{"formula": "Ti", "sg": "Fm-3m", "xc": "PBEsol", "average volume per atom [A^3/atom]": 16.7, "experimental value": "Ti (P63/mmc): volume = 17.66 Å³/atom (diffraction)"}